## MnFe3Co2Pd2 in Amm2, at 15 GPa
GGA-PBEsol results
remark: doubtful
computed band-gap energy: 0.00 eV

## CS14 in R-3m, +3% biaxial strain in the (0001) plane
rVV10 results
computed band-gap energy: 1.97 eV

## MoGaO4 in Cmmm
PBEsol+SOC results
computed band-gap energy: 0.00 eV

## ordered SrTe0.5Se0.5 in P4/mmm
AM05 results
computed band-gap energy: 0.70 eV

## L12 PdCu3 in Pm-3m, -1.5% uniaxial strain along [110]
HSE results
computed band-gap energy: 0.00 eV
experimental value: unstrained PdCu3 (Fm-3m): band gap 0 eV (a metal, no gap)

## RhCu4Ag4 in I4/mmm
r²SCAN results
computed band-gap energy: 0.00 eV

## Fe7InN2 in P4/mmm
SOGGA results
computed band-gap energy: 0.00 eV

## Ta2Cr3Ru in R-3m
PBEsol+DMFT results
computed band-gap energy: 0.00 eV

## Ca4Ir2Rh2AlGa in C2
HISS results
computed band-gap energy: 0.00 eV

## AuInS2 in Pna21
RS-DDH results
computed band-gap energy: 2.65 eV

## Mo2Au in I4/mmm, at 10 GPa
mBEEF results
computed band-gap energy: 0.00 eV

## Sr2AuP in R3m
LC-ωPBE+SOC results
computed band-gap energy: 4.82 eV

## Fe3CuN in Pm-3m
rSCAN results
computed band-gap energy: 0.00 eV

## HfCd in P4/nmm, on the lattice of HfAg
r²SCAN results
computed band-gap energy: 0.00 eV

## Li7TaO6 in R3, -0.5% biaxial strain in the (10-10) plane
DD-r²SCANH results
computed band-gap energy: 7.59 eV

## Sc3GaAl3N7 in R3m, +2% uniaxial strain along [1-100], other dimensions held
HSE results
computed band-gap energy: 2.15 eV

## Ti2Se3Te in P3m1
HSE results
computed band-gap energy: 0.34 eV

## Ca2NiLi3Ga4 in P-4m2
HSE results
computed band-gap energy: 0.00 eV

## FeGe2 in P4/mmm, spins alternating (001) planes
HSE results
computed band-gap energy: 0.00 eV
experimental value: FeGe2 (I4/mcm): band gap 0 eV (metallic, no gap)

## A15 V3Pd in Pm-3n, +0.5% uniaxial strain along [111]
r²SCAN+D3(BJ)+SOC results
computed band-gap energy: 0.00 eV
experimental value: unstrained V3Pd (A15, Pm-3n): band gap 0 eV (a metal, no gap)

## Ta9Cu in Cmmm, at 4.5 GPa
r²SCAN results
computed band-gap energy: 0.00 eV

## Ni6PdCo in P4/mmm
GGA-PBEsol results
computed band-gap energy: 0.00 eV

## AgAuCl4 in C2/m, on the lattice of AgAuBr4
PBE0-1/3 results
computed band-gap energy: 3.39 eV

## beta′-AgZn in Pm-3m
GGA-PBEsol results
computed band-gap energy: 0.00 eV
experimental value: AgZn (phase not stated): band gap 0 eV (metallic, no gap)

## Cs2TiBr4I2 in C2/m, on the lattice of Rb2TiBr4I2
M08-HX results
computed band-gap energy: 5.06 eV
experimental value: unstrained Cs2TiBr4I2 (alloy, Fm-3m): optical gap 1.13 eV (indirect optical onset)

## Sc3Hf2N4 in R-3m
r²SCAN+SOC results
computed band-gap energy: 0.00 eV

## luzonite (Cu3AsS4), at 3 GPa
DFT-LDA results
computed band-gap energy: 0.00 eV
experimental value: Cu3AsS4 (I-42m) at ambient pressure: band gap 1.2 eV

## LaSO in Cmce
evGW0@r²SCAN results
computed band-gap energy: 3.28 eV
experimental value: band gap 2.56 eV (powder, diffuse reflectance)

## HfSiC2 in R3m
r²SCAN results
computed band-gap energy: 1.01 eV

## ScPb2TaO6 in P4/mbm
GLLB-SC results
computed band-gap energy: 3.42 eV

## O in Cmme
BEEF-vdW results
computed band-gap energy: 0.81 eV

## InAl3P3Sb in Pmm2, +2% uniaxial strain along [001]
GGA-PBEsol results
computed band-gap energy: 0.72 eV